Calculated properties

We ran r2SCAN meta-GGA on the (110) surface of CsCl-type LaZn (space group Pm-3m) (10.6 Å film) and found that its electron work function is 2.91 eV. We ran DFT-LDA on a freestanding sheet of PbO-type FeTe (3L) and found that its electron work function is 4.54 eV. In the lab, FeTe (P4/nmm) shows a work function of 4.43 eV (film, 10 layers, (001) face, UPS). When a (110) slab of fcc Cu (d_slab = 7.6 Å) is calculated with DFT (PBEsol), the electron work function is 4.56 eV. When the (110) surface of Cu (Fm-3m) is measured, the work function is 4.48 eV (fcc, single crystal, (110) face, photoemission). We ran PBE+D3(BJ) on a freestanding sheet of SbGaSe₂Te (space group Cm) (2L) (remark: doubtful) and found that its electron work function is 4.54 eV. We ran DFT (PBEsol) on the (110) surface of BaNi2As2 (space group C2/m) (11.8 Å film) and found that its electron work function is 4.20 eV. We ran DFT (PBE) on a (001) slab of rock-salt TiN (d_slab = 14.7 Å) and found that its electron work function is 2.63 eV. As measured, TiN (Fm-3m) has a work function of 3.74 eV. We ran r2SCAN meta-GGA on a (001) slab of TiGeSi (space group P2/c) (d_slab = 8.6 Å) and found that its electron work function is 3.91 eV. We ran r2SCAN meta-GGA on a freestanding sheet of ZrSnS₂Te₂ (remark: doubtful) and found that its electron work function is 5.44 eV. When Ta substituting for W in a sheet of WTe2 (14.3% Ta) is calculated with optB86b-vdW, the electron work function is 4.97 eV. When a (001) slab of InTe (space group Fm3̄m) (d_slab = 9.4 Å) is calculated with DFT (PBE), the electron work function is 4.53 eV. When the (110) surface of Li4BaN2 (space group I41/amd) (6.8 Å film) is calculated with PBE+D4, the electron work function is 2.73 eV. When the (010) surface of PdNiGe (space group Amm2) (16.6 Å film) is calculated with r2SCAN meta-GGA, the electron work function is 4.68 eV. When a (110) slab of ThPdSn (space group F4̄3m) (d_slab = 7.1 Å) is calculated with HSE06 hybrid DFT (remark: doubtful), the electron work function is 3.55 eV. When a (110) slab of MoGeSi (space group I4mm) (d_slab = 11.5 Å) is calculated with DFT (PBEsol), the electron work function is 4.27 eV. When a (100) slab of LaMnAs (space group P4/nmm) (d_slab = 4.0 Å) is calculated with DFT (PBE) (remark: doubtful), the electron work function is 2.66 eV. When a (110)-oriented film of FeAl (about 8 Å thick, with titanium in place of the outermost aluminum) is calculated with RPBE (remark: doubtful), the electron work function is 4.30 eV. When the (11-20) surface of CuZn (space group R-3m) (7.8 Å film) is calculated with DFT (PBE), the electron work function is 4.02 eV. When a (001)-oriented film of YAs (about 12 Å thick, with scandium in place of the outermost yttrium) is calculated with DFT (PBE), the electron work function is 4.44 eV. When the (001) surface of PdNiSi2 (space group P21/m) (11.7 Å film) is calculated with DFT-LDA, the electron work function is 4.64 eV. We ran r2SCAN meta-GGA on the (010) surface of FeB-type LaSi (space group Pnma) (5.9 Å film) and found that its electron work function is 3.00 eV. When a sheet of MoReS4 (space group Cm) (2 layers) is calculated with PBE+D3(BJ), the electron work function is 4.39 eV. We ran DFT (PBE) on a (100) slab of WTiO₄ (space group Cmmm) (d_slab = 6.7 Å) and found that its electron work function is 4.64 eV. When a (112̄0) slab of GaSbP₆ (space group R3m) (d_slab = 18.2 Å) is calculated with DFT (PBEsol), the electron work function is 4.86 eV. We ran r2SCAN meta-GGA on a (010) slab of CoNiGeSi (space group Pmc2₁) (d_slab = 5.9 Å) and found that its electron work function is 4.30 eV. When a (0001)-oriented film of Cu₃Sn (~9 Å thick) is calculated with DFT (PBE), the electron work function is 4.41 eV. When a (010) slab of AuAl (space group P2₁/m) (d_slab = 5.2 Å) is calculated with DFT-LDA, the electron work function is 4.53 eV. When a (101̄0) slab of ZrRu₂ (space group P6₃/mmc) (d_slab = 4.4 Å) is calculated with r2SCAN meta-GGA, the electron work function is 3.77 eV. We ran r2SCAN meta-GGA on a (001) slab of beta-tin Si (space group I4₁/amd) (d_slab = 22.4 Å) and found that its electron work function is 4.43 eV. Measurements on Si (Fd-3m) find a work function of 4.85 eV (single crystal, (001) face, 2x1 reconstructed clean surface). When a (110) slab of PtNiGeSi (space group P4mm) (d_slab = 7.0 Å) is calculated with DFT (PBEsol), the electron work function is 4.84 eV. We ran DFT (PBEsol) on a (100) slab of CeAsS (space group P4/nmm) (d_slab = 3.9 Å) and found that its electron work function is 4.32 eV. We ran DFT (PBEsol) on a (010) slab of ZrNb₃ (space group Cmmm) (d_slab = 12.0 Å) and found that its electron work function is 4.34 eV. We ran DFT (PBEsol) on a (110) film of CoNiAl2 (about 10 Å thick, with Cu for the outermost Al) and found that its electron work function is 4.66 eV.